DFT results

| formula | space group | system | theory | remark | result | experiment |
|---|---|---|---|---|---|---|
| monoclinic Mo2SeTe3 | P21/m, no. 11 | - | optB88-vdW | - | density of electronic states g(E) within roughly 0.4 eV on either side of the Fermi level 0.352 states/eV per atom | - |
| monoclinic lead zirconium titanium oxide (Pb3ZrTi2O9) | Pm, no. 6 | [001] axis strained uniaxially by +1.6% | DFT-PBEsol | - | calculated E_g 2.05 eV | - |
| WTaS3Se | - | isolated sheet, uniaxial ΔL/L_0 = +1% along the in-plane direction orthogonal to a shortest lattice vector | DFT-PBE | doubtful | WF 5.64 eV | - |
| 1T-TiSe2 | P-3m1 | -0.5% biaxial strain in the (0001) plane | PBE+D3(BJ) | - | V/N 20.3 A^3/atom | unstrained TiSe2 (P-3m1): volume = 21.80 Å³/atom (diffraction) |